Computed values

When tetragonal zircon BiVO4 (I41/amd, No. 141) (-1.2% [110] uniaxial strain) is calculated with SevenNet-0 (machine-learned potential), the cell volume per atom is 14.9 Å3/atom. Experimentally, unstrained BiVO4 (I41/amd) has a volume of 14.63 Å³/atom (diffraction).